| crystal | symmetry | method | result | experiment |
|---|---|---|---|---|
| HgZnSe2 | R3m | HSE06 | computed lowest direct bandgap 0.76 eV | - |
| RbCu2VS4 | No. 40 | HSE06 | computed lowest direct bandgap 2.23 eV | band gap 1.45 eV (optical measurement) |
| Ag3InGa2S6 | No. 82 | HSE06+D3 | computed lowest direct bandgap 2.05 eV; computed band gap including spin-orbit coupling 2.04 eV; crystallographic density Dx 4.89 g/cc; energy relative to the most stable decomposition products 1 meV/atom | - |
| RbB3O5 (rubidium triborate) | No. 19 | HSE06 | computed lowest direct bandgap 7.23 eV | - |
| Zn2AlO2N | No. 36 | r2SCAN+rVV10 | computed lowest direct bandgap 2.27 eV | - |
| Cs2NaCrF6 | No. 166 | HSE06 | computed lowest direct bandgap 5.93 eV; computed band gap including spin-orbit coupling 5.91 eV | - |
| Cs2SnP2 | No. 72 | r2SCAN | computed lowest direct bandgap 1.96 eV | - |
| In2Sn3S7 | No. 11 | HSE06 | computed lowest direct bandgap 1.02 eV | - |
| In3SbS6 | No. 11 | HSE06 | computed lowest direct bandgap 2.31 eV; computed band gap including spin-orbit coupling 2.23 eV | - |
| Li2W2O7 (lithium ditungstate) | No. 2 | HSE06 | computed lowest direct bandgap 5.30 eV; crystallographic density Dx 5.98 g/cc; energy relative to the most stable decomposition products 7 meV/atom | band gap 4.03 eV (powder, UV-Vis diffuse reflectance) |
| MgZnTeSe | R3m | HSE06+D3 | computed lowest direct bandgap 2.66 eV; crystallographic density Dx 4.63 g/cc; energy relative to the most stable decomposition products 73 meV/atom | - |
| MgHgSeS | P3m1 | HSE06 | computed lowest direct bandgap 1.28 eV; computed band gap including spin-orbit coupling 1.16 eV | - |
| Ag2CdSiSe3S | No. 8 | HSE06 | computed lowest direct bandgap 1.65 eV; computed band gap including spin-orbit coupling 1.51 eV | - |
| ZnGeTeO6 | No. 149 | HSE06 | computed lowest direct bandgap 4.24 eV; computed band gap including spin-orbit coupling 4.06 eV; crystallographic density Dx 6.16 g/cc; energy relative to the most stable decomposition products -1 meV/atom | - |
| Ti3SnO8 | No. 10 | HSE06 | computed lowest direct bandgap 3.44 eV; computed band gap including spin-orbit coupling 3.44 eV | - |
| AgZn2InTe4 | No. 82 | HSE06 | computed lowest direct bandgap 1.34 eV | - |
| Cd2In2O5 | No. 46 | HSE06 | computed lowest direct bandgap 1.27 eV | - |
| Ge3Te2Se | No. 164 | HSE06 | computed lowest direct bandgap 0.42 eV | - |
| CdTe (cadmium telluride) | - | HSE06 | computed lowest direct bandgap 1.56 eV; computed band gap including spin-orbit coupling 1.26 eV | band gap 1.45 eV (bulk), band gap 1.4 eV (p-type electrode) |
| CdGaSbS | No. 29 | HSE06 | computed lowest direct bandgap 1.40 eV | - |
| CaMnSe2 | No. 166 | HSE06 | computed lowest direct bandgap 2.68 eV | - |
| TiTaSbO6 | No. 2 | HSE06 | computed lowest direct bandgap 3.75 eV; computed band gap including spin-orbit coupling 3.66 eV; crystallographic density Dx 6.72 g/cc; energy relative to the most stable decomposition products 18 meV/atom | - |
| CrTaO4 (chromium tantalate) | No. 109 | HSE06 | computed lowest direct bandgap 4.04 eV; computed band gap including spin-orbit coupling 4.00 eV | CrTaO4 (alloy, P42/mnm): band gap 2.82 eV (UV-vis diffuse reflectance) |
| RbTlSe3 | No. 36 | HSE06 | computed lowest direct bandgap 1.23 eV; computed band gap including spin-orbit coupling 1.19 eV | - |